DFT results

When rutile-type calcium bromide (space group P42/mnm) is calculated with AM05 (remark: without LO-TO splitting), the ω_max(Γ) is 202 cm-1. We ran GFN1-xTB (tight binding) on CuPt-ordered GaInP2 (space group R3m) ((10-10) biaxial strain, ε = -2.4%) (remark: without LO-TO splitting) and found that its ω_max(Γ) is 367 cm-1. Measurements on unstrained GaInP2 (alloy, F-43m) find a highest zone-centre phonon of 372 cm⁻¹ (infrared transmission). We ran DFT (r2SCAN) on wurtzite indium(III) antimonide ((0001) biaxial strain, ε = -1%) (remark: without LO-TO splitting) and found that its ω_max(Γ) is 180 cm-1. When unstrained InSb (zinc blende, F-43m) is measured, the highest zone-centre phonon is 180 cm⁻¹ (Raman spectroscopy). When rhombohedral Al4C3 (space group R-3m) (+1.5% biaxial strain in the (0001) plane) is calculated with PET-MAD-S 1.6+D3(BJ) (machine-learned potential) (remark: without LO-TO splitting), the ω_max(Γ) is 884 cm-1. When unstrained Al4C3 (R-3m) is measured, the highest zone-centre phonon is 864.4 cm⁻¹ (powder, Raman). When Nb3P4Ta (space group Pm) is calculated with DFT-PBE (remark: without LO-TO splitting), the ω_max(Γ) is 424 cm-1. We ran PET-MAD-S 1.6 (machine-learned potential) on InNbO2S2 (space group Cmmm) (remark: without LO-TO splitting) and found that its ω_max(Γ) is 674 cm-1. When C2SbTa (space group R3m) is calculated with DFT (LDA) (remark: without LO-TO splitting), the ω_max(Γ) is 740 cm-1. We ran PET-MAD-S 1.6 (machine-learned potential) on GaY2BAs4 (space group Pm) (remark: without LO-TO splitting) and found that its ω_max(Γ) is 617 cm-1. We ran DFT (r2SCAN) on In3PAsSb (space group P3m1) (remark: without LO-TO splitting) and found that its ω_max(Γ) is 304 cm-1. When Al8Se5S3 (space group Pm) is calculated with PET-OMat-S+D3(BJ) (machine-learned potential) (remark: without LO-TO splitting), the ω_max(Γ) is 471 cm-1. We ran DFT-PBEsol on TaZrSi2 (space group R-3m) (-2% biaxial strain in the (0001) plane) (remark: without LO-TO splitting) and found that its ω_max(Γ) is 390 cm-1. When CdO8W2Zn (space group P2) is calculated with CHGNet 0.3.0 (machine-learned potential) (remark: without LO-TO splitting), the ω_max(Γ) is 827 cm-1. We ran PBE+SOC on B2 AgMg ([110] axis strained uniaxially by +1.5%) (remark: without LO-TO splitting) and found that its ω_max(Γ) is 213 cm-1. We ran DFT (r2SCAN) on AlAs3Sb2 (space group P3m1) (remark: doubtful: it relaxed to a cell whose proportions differ from the given one's by over 8%; without LO-TO splitting) and found that its ω_max(Γ) is 411 cm-1. When GeSi (space group Ama2) (strained +1.5% in shear between [001] and [010]) is calculated with GFN1-xTB (tight binding) (remark: without LO-TO splitting), the ω_max(Γ) is 430 cm-1. In the lab, Si0.5Ge0.5 (diamond-type random alloy, Fd-3m) shows a highest zone-centre phonon of 490 cm⁻¹ (film, 300 K, Raman scattering). We ran DFT-PBEsol on CdMgSSe (space group P3m1) (remark: without LO-TO splitting) and found that its ω_max(Γ) is 313 cm-1. We ran MACE-MPA-0 (machine-learned potential) on Fe4P (space group Pm-3m) (remark: without LO-TO splitting) and found that its ω_max(Γ) is 640 cm-1. When Ag2AlGaS4 (space group I-4) ((001) biaxial strain, ε = +1.6%) is calculated with DFT-PBEsol (remark: without LO-TO splitting), the ω_max(Γ) is 424 cm-1. We ran DFT (LDA) on a two-dimensional crystal of Sb2SeTe2 (remark: without LO-TO splitting) and found that its ω_max(Γ) is 189 cm-1. We ran DFT (r2SCAN) on Al2NP (space group P-4m2) (remark: without LO-TO splitting) and found that its ω_max(Γ) is 530 cm-1. We ran MACE-MPA-0+D3(BJ) (machine-learned potential) on CdBe4STe4 (space group Imm2) (remark: without LO-TO splitting) and found that its ω_max(Γ) is 535 cm-1. When ZrSiO4 (space group F-43m) is calculated with DFT-PBEsol (remark: without LO-TO splitting), the ω_max(Γ) is 1049 cm-1. Experimentally, ZrSiO4 (zircon, tetragonal, I41/amd) has a highest zone-centre phonon of 1008 cm⁻¹ (Raman spectroscopy). When AgCd2Rh (space group Fm-3m) (keeping the AuAgCd2 lattice) is calculated with DFT (LDA) (remark: without LO-TO splitting), the ω_max(Γ) is 156 cm-1. We ran PET-OMAD-S (machine-learned potential) on CGe2Si2Ta (space group P3m1) (remark: without LO-TO splitting) and found that its ω_max(Γ) is 985 cm-1.